First-principles data

Q: What does r2SCAN+rVV10 give for BaK2O2 (P-3m1)?
A: The net spin moment is 0.00 μ_B/atom.

Q: What does DFT-HSE06 give for Ag2GeTe4Zn (I-4) (temperature: 300)?
A: The lattice part of the thermal conductivity parallel to c at 300 K (Boltzmann transport theory, HSE06 hybrid DFT) is 1.61 W/m·K.

Q: What does rev-vdW-DF2 give for Pb2Se3 (C2/m) (ISPIN = 1)?
A: The E_f is -0.34 eV/atom.

Task: estimate the DFT-r2SCAN result for Al23B50 (P-1).
Answer: D_calc 3.09 g/cc, formation energy with respect to competing phases -21 meV per atom, cohesive energy of the solid 5.44 eV/atom and total density of states (TDOS) at E_F 0.09 per eV per atom

Task: estimate the r2SCAN, harmonic result for Ge3Ir4La2Zn (P-4m2).
Answer: one-dimensional root-mean-square displacement of germanium at 298 K from r2SCAN 0.0911 Å

Q: What does Boltzmann equation in r2SCAN+rVV10 give for Bi2ClS4Sc (C2/m)?
A: The fraction of the phonon thermal conductivity carried by interband tunneling at 300 K (r2SCAN BTE) is 11.82 %, the average frequency-normalised phonon linewidth at 300 K (Boltzmann transport, r2SCAN) is 3.45 % and the average κ_L at 300 K (BTE, r2SCAN) is 1.68 W/m·K.

Q: What does DFT-r2SCAN give for O8Sr2Ti3 (Cmmm)?
A: The E_f is -3.38 eV/atom.

Task: estimate the r2SCAN+rVV10 result for SnSe (I4mm).
Answer: E_f -0.44 eV/atom
As measured, SnSe (Pnma) has a formation enthalpy of -91 kJ/mol.

Q: What does Boltzmann equation in r2SCAN+rVV10, with Zn's mass set to 300 give for Sc2Se4Zn (Fd-3m) (temperature: 300, mass of: Zn, mass: 300.0)?
A: The Tr(κ_ph)/3 at T = 300 K from the phonon Boltzmann equation at the r2SCAN level, with one atomic species assigned a different mass is 4.53 W/m·K, the largest eigenvalue of κ_lat (r2SCAN, phonon BTE, T = 300 K, one element's mass altered) is 4.53 W/m·K, the minimum over directions of the lattice thermal conductivity κ_l at 300 K from r2SCAN Boltzmann transport with mass substitution on one element is 4.53 W/m·K, the lattice thermal conductivity anisotropy κ_max/κ_min at 300 K with one element's mass changed (BTE, r2SCAN) is 1.00, the orientationally averaged lattice thermal conductivity κ_l at 300 K with monoisotopic elements and mass substitution on one species (Peierls–Boltzmann equation, r2SCAN) is 4.64 W/m·K and the mean fractional linewidth ⟨Γ/ω⟩ at T = 300 K from the phonon BTE (r2SCAN, one element assigned a different mass) is 1.63 %.

Task: estimate the Boltzmann equation in r2SCAN+U result for CrO2 (Pnma).
Answer: coherence fraction κ_C/κ_L at 300 K (r2SCAN+U, BTE) 0.97 % and r2SCAN+U average phonon linewidth-to-frequency ratio at 300 K 0.9 %

Task: estimate the r2SCAN+U result for La2MgMnO6 (R-3).
Answer: atomic volume 11.7 Å3/atom

Task: estimate the DFT-r2SCAN result for PtSiSb (Pbca).
Answer: κ_L along a at 300 K (BTE, r2SCAN) 19.88 W/m·K, component of the lattice thermal conductivity tensor along b at 300 K (DFT-r2SCAN, BTE) 14.90 W/m·K, κ_L along c at 300 K (r2SCAN-BTE) 11.51 W/m·K, mean free path above which phonons carry half of the heat at 300 K (Boltzmann transport, r²SCAN) 117.6 nm, average lattice thermal conductivity κ_L at 300 K without isotope scattering (Boltzmann transport equation, r2SCAN) 15.62 W/m·K and four-phonon contribution to the total scattering rate of heat-carrying phonons at 300 K (r2SCAN) 3.2 %

Q: What does r2SCAN+U give for As2FeO6 (P-31m)?
A: The D_calc is 5.47 g/cc and the formation energy with respect to competing phases is -22 meV per atom.

Task: estimate the Meep, on r2SCAN with the gap of HSE06 result for CaO2V (R-3m).
Answer: polarization extinction ratio (PER) of the wire grid at 193 nm 7.0 dB and WGP transmission T (λ = 193 nm) 62 %

Task: estimate the DFT-r2SCAN result for NTiZr (Pmmn).
Answer: atomic volume 14.4 Å3/atom

Task: estimate the optB86b-vdW result for HfTe2 (P-3m1).
Answer: E_f -0.82 eV/atom

Q: What does DFT-r2SCAN give for the (0001) surface of Ge2Te3 (P-31m)?
A: The surface energy per unit area is 0.06 J/m2.

Task: estimate the r2SCAN+U result for Ca6MnAl(BO3)6 (P-1) (remark: without scattering by spins).
Answer: r2SCAN+U phonon thermal conductivity in the a direction at 300 K from Boltzmann transport theory 1.60 W/m·K, lattice thermal conductivity along the b axis at 300 K (BTE, r2SCAN+U) 1.69 W/m·K, κ_ph ∥ c (300 K, BTE, r2SCAN with Hubbard U) 1.62 W/m·K, r2SCAN+U Boltzmann-transport lattice thermal conductivity κ_l along the highest-κ direction at 300 K 2.15 W/m·K and average lattice thermal conductivity of the isotopically pure crystal at 300 K (BTE, r2SCAN+U) 1.75 W/m·K

Q: What does PBE0 give for CuO3Ta (C2/m)?
A: The computed smallest direct band-gap energy E_g,dir is 3.81 eV, the D_calc is 6.88 g/cc and the formation energy with respect to competing phases is 8 meV per atom.
Experimentally, CuO3Ta (R-3c) has a band gap of 2.23 eV (powder, diffuse reflectance).

Q: What does DFT-r2SCAN give for FeNi6Ti (Fm-3m)?
A: The D_calc is 8.48 g/cc, the formation energy with respect to competing phases is 51 meV per atom, the cohesive energy of the solid is 4.91 eV/atom and the total density of states (TDOS) at E_F is 0.46 per eV per atom.

Task: estimate the DFT-HSE06 result for LiO8Tl5 (F-43m).
Answer: computed band gap 0.42 eV

Q: What does DFT-r2SCAN give for Bi2Ti4Zn (I4/mcm)?
A: The D_calc is 7.91 g/cc, the formation energy with respect to competing phases is -11 meV per atom, the cohesive energy of the solid is 3.80 eV/atom and the total density of states (TDOS) at E_F is 0.61 per eV per atom.

Task: estimate the DFT-HSE06 result for BiO4Sc (P2/c).
Answer: computed smallest direct band-gap energy E_g,dir 2.65 eV

Task: estimate the DFT-HSE06 result for breyite (CaSiO3) (P-1).
Answer: computed band gap 6.59 eV